Calculated properties

| Formula | Symmetry | System | Functional | Remark | Computed E_gap [eV] | experimental value |
|---|---|---|---|---|---|---|
| Nb3Co3Ge2Si | P-62m | with the lattice vectors of Nb3Ru3Ge2Si | mBEEF | - | 0.00 | - |
| Ag2CdSnSe3Te | Cm | - | B1WC | doubtful: the gap is so narrow that the bands may be crossed or inverted | 0.14 | - |
| Nb2Pd4InGa | Pmmm | +2.25% shear strain between [001] and [100] | GAM | - | 0.00 | - |
| C2H6Br5SeTa | Cmc21 | P = 1 GPa | RS-DDH | - | 3.54 | - |
| InSc2Al4N7 | R3m | with the lattice vectors of InGa2Al4N7 | PBEsol | - | 1.75 | - |
| A15 Zr3Au | - | - | HSE06 | - | 0.00 | band gap = 0 eV (a metal, no gap) |
| W3Pt | Pm-3n | - | optB88-vdW | - | 0.00 | - |
| Mg2Ge2SbPAs2 | P1 | - | r2SCANh | - | 1.52 | - |
| Y4PdAu2Zn | R-3m | - | BEEF-vdW | - | 0.00 | - |
| TaCo2Ni | I-4m2 | shear strain of +3% between the [100] and [001] directions | HISS | - | 0.00 | - |
| La2FeNiO6 | R-3 | - | MS-B86bl | - | 0.00 | - |
| BaPbGa4O8 | Pm | with the lattice vectors of BaPbAl4O8 | HSE06 | - | 4.55 | - |
| Fe5Si7 | I4mm | - | AM05 | - | 0.00 | - |
| CO2 | Pbcn | - | LDA | doubtful: the pseudopotential, basis or grid may have caused an error | 7.43 | - |
| Ga5AlN2As4 | P3m1 | - | HSE06 | - | 0.00 | - |
| Mo2O2ICl7 | P1 | P = 2 GPa | HSE06 | - | 1.17 | - |
| Pb4SSe2Te | Cccm | - | HSE06 | - | 0.64 | - |
| Ir5Al | P4/mmm | - | r²SCAN | - | 0.00 | - |
| CaBi2ZrO6 | P-6m2 | - | HSE06 | - | 1.56 | - |
| Hf2Nb2WC5 | R3m | biaxially strained by -0.8% in the (0001) plane | HSE06 | - | 0.00 | - |
| Fe5CoPd2Ni2 | P4/mmm | +2% biaxial strain in the (001) plane | HISS | - | 0.00 | - |
| β-BiNbO4 | - | (010) in-plane biaxial strain of +1%, no out-of-plane cell relaxation | revTPSS | - | 2.77 | BiNbO4 (P-1): optical gap = 3.36 eV (at an unstated temperature, by diffuse reflectance, on a polycrystal) |
| C8H10N2O6 | P1 | - | r2SCAN+rVV10 | - | 3.07 | - |
| C10F8 | P21/c | P = 0.5 GPa | HSE06+D3 | - | 4.05 | - |